At the PBE level, B substituting for C (site 2 of 2) in Pb3C2Ge (P3m1) (25% B) shows a unit-cell parameter a of 3.970 Å, a lattice parameter c of 10.43 Å, an average distance from the dopant site to its 4 nearest neighbors of 2.378 Å and a change in cell volume per atom of 0.283 %.
At the PBE level, substitutional Ni (Ni_Fe) in α-iron (with 12.5% nickel) shows a unit-cell parameter a of 2.853 Å, an average distance from the dopant site to its 8 nearest neighbors of 2.471 Å and a change in cell volume per atom of 2.341 %.
Measurements on CoSi2 (Fm-3m) find a = 5.356 Å (CaF2 structure, 298 K) and a density of 4.9 g/cm³ (cubic, 298 K). At the LDA level, fluorite-type cobalt disilicide (Fm-3m, No. 225) shows a unit-cell parameter a of 5.285 Å, a mass per unit volume of 5.178 g cm⁻³, an average nearest-neighbour interatomic distance of 2.289 Å and a min. internuclear distance of 2.289 Å.
At the PBEsol level, Zr substituting for Hf (next to 2 C and 4 N) in Hf3C2N (I4/mmm) (1 in 15) shows a unit-cell parameter a of 3.237 Å, a lattice parameter c of 13.74 Å, an average distance from the dopant site to its 6 nearest neighbors of 2.304 Å and a change in cell volume per atom of 0.246 %.
According to PBE+D3(BJ), substitutional N on the S site (N_S) (site 7 of 7) in Sn4S7Se (Pm, No. 6) (sublattice concentration 1/14) has a unit-cell parameter a of 6.360 Å, a b lattice parameter of 3.666 Å, a lattice parameter c of 11.66 Å, an average distance from the dopant site to its 3 nearest neighbors of 2.224 Å and a change in cell volume per atom of -1.512 %.
At the PBE level, CoNiCu2 (Cm) shows a unit-cell parameter a of 8.395 Å, a b lattice parameter of 2.500 Å and a lattice parameter c of 8.809 Å.
Experiment gives CaH2 (Pnma) a = 5.97, b = 3.602, c = 6.834 Å (150 K, diffraction, on the paper's own axes) and a density of 1.9 g/cm³ (distorted PbCl2 type). At the PBEsol level, cotunnite-type calcium hydride (Pnma, No. 62) shows a unit-cell parameter a of 5.806 Å, a b lattice parameter of 3.531 Å, a lattice parameter c of 6.683 Å, a mass per unit volume of 2.041 g cm⁻³, an average nearest-neighbour interatomic distance of 2.268 Å and a min. internuclear distance of 2.214 Å.
According to PBEsol, substitutional Cu on the Mn site (Cu_Mn) in Na2Mn2AsSb (P4mm, No. 99) (with 25% copper) (remark: not the ground state) has a unit-cell parameter a of 4.161 Å, a lattice parameter c of 7.253 Å, an average distance from the dopant site to its 8 nearest neighbors of 2.758 Å and a change in cell volume per atom of 8.360 %.